Simulation summary

crystal; space group; case; theory; remark; calculated band gap [eV]; measured
α-quartz silica; #154; -; HSE06@PBE; -; 7.44; band gap 9.0 eV (quartz, approximate)
Li2CdZnP2; #160; under biaxial strain of +2% in the (0001) plane; HSE06@PBE; -; 1.64; -
cobalt blue (CoAl2O4); -; -; PBE+U; -; 3.85; CoAl2O4 (Fd-3m): band gap 3.9 eV (powder, nanostructure, diffuse reflectance)
Na2O (sodium oxide); #224; pressurized to 2 GPa; HSE06@PBE; -; 2.05; -
CdSnO2; P4mm; -; LDA; -; 0.54; -
GaAl3N4; #8; under biaxial strain of -2.25% in the (001) plane; HSE06@PBE; -; 5.05; Al0.75Ga0.25N (alloy, wurtzite, P63mc): band gap 5.25 eV (film, 300 K, deep-UV photoluminescence)
K2HgO2; #139; -3% biaxial strain parallel to (110), zero out-of-plane strain; HSE06@PBE; -; 3.46; -
phenacite-type germanium nitride; -; P63/m before relaxation; PBE; -; 1.86; -
FeNiSSe; #25; under biaxial strain of -1% in the (001) plane; rev-vdW-DF2; -; 0.00; -
CdAs2 (cadmium diarsenide); #98; -; HSE06@PBE; -; 0.90; band gap 1.0 eV (298 K)
cubic perovskite LAO; -; +2% [110] uniaxial strain; HSE06@PBE; -; 4.89; unstrained LaAlO3 (perovskite): band gap 5.6 eV (d-state bandgap)
hexagonal zinc sulphide; -; -; r2SCAN; -; 2.81; band gap 3.87 eV
zinc-blende aluminum phosphide; -; [110], [001] shear strain component = +2.25%; PBE0; -; 2.98; unstrained AlP (zincblende, F-43m): band gap 2.42 eV (300 K, indirect)
w-BN; P63mc; -; SCAN; -; 5.73; BN (hexagonal, P63/mmc): band gap 6.4 eV (approximate)
CaTa2O6; P42/mnm; +2.4% biaxial strain in the (100) plane; PBE0@PBE; doubtful: the k-points may have missed a band edge, or a crossing of bands; 5.00; unstrained CaTa2O6 (phase not stated): band gap 4.0 eV
GaAl5P6; #6; in the GaAl5As6 lattice; HSE06@PBE; -; 2.46; -